Calculated properties

HSE06 predicts that Ca3V12O29(BO3) [P1] has an atomic volume of 13.7 Å³ per atom.
r2SCAN+rVV10 gives Heusler LiIrGa2 an atomic volume of 13.6 Å³ per atom. Experiment gives it a volume of 13.53 Å³/atom (diffraction).
r2SCAN+rVV10 predicts that BaCuP [P63/mmc] has an atomic volume of 23.0 Å³ per atom.
r2SCAN predicts that Pd5Pb [P-3m1] has an atomic volume of 16.2 Å³ per atom.
r2SCAN+U gives La3CuO6 [P2/m] an atomic volume of 14.9 Å³ per atom.
r2SCAN+U predicts that TiWO5 [C2] has an atomic volume of 11.2 Å³ per atom.
r2SCAN predicts that Li6Mg2Cd3ZnTe6Br6 [Pm] has an atomic volume of 29.9 Å³ per atom.
r2SCAN gives Cr3Nb9S16 [P2_1] an atomic volume of 17.6 Å³ per atom.